DFT results

HSE06 hybrid DFT predicts that black dioptase (copper metasilicate) in R-3, no. 148 has a calculated energy band gap of 4.31 eV. In experiments on CuSiO3 (R-3), the band gap is 3.52 eV (dehydrated dioptase, powder, 300 K, UV-VIS reflectance).
HSE06 hybrid DFT gives rhombohedral Li3CrU3S8 (lithium chromium uranium sulfide) in R-3m, no. 166 a calculated energy band gap of 0.00 eV.
r2SCAN meta-GGA gives tetragonal ScTiRh2 intermetallic in P4/mmm, no. 123 a calculated energy band gap of 0.00 eV.
HSE06 hybrid DFT predicts that monoclinic BaCdPuO5 (barium cadmium plutonium oxide) in C2/c, no. 15 has a calculated energy band gap of 2.55 eV.
r2SCAN meta-GGA predicts that tetragonal Ti4TaZn3 intermetallic in P4/mmm, no. 123 has a calculated energy band gap of 0.00 eV.
HSE06 hybrid DFT predicts that monoclinic Si2PoSe3 in Cm, no. 8 has a calculated energy band gap of 1.75 eV.
HSE06 hybrid DFT gives AgCrTiSe4 in Ima2 a calculated energy band gap of 0.57 eV.
HSE06 hybrid DFT predicts that rhombohedral Cs2BaOs3O12 (cesium barium osmium oxide) in R-3m, no. 166 has a calculated energy band gap of 0.00 eV.
HSE06 hybrid DFT gives trigonal FeGa2F9 (iron gallium fluoride) in P-3m1, no. 164 a calculated energy band gap of 5.36 eV.
r2SCAN meta-GGA gives orthorhombic Ho3Pd2Ga9 intermetallic in Immm, no. 71 (remark: 4f levels left out) a calculated energy band gap of 0.00 eV.
GW (G0W0 from r2SCAN) predicts that 9R-barium manganite has a calculated energy band gap of 3.51 eV.
HSE06 hybrid DFT predicts that orthorhombic Co2Pt intermetallic in Cmcm, no. 63 has a calculated energy band gap of 0.00 eV.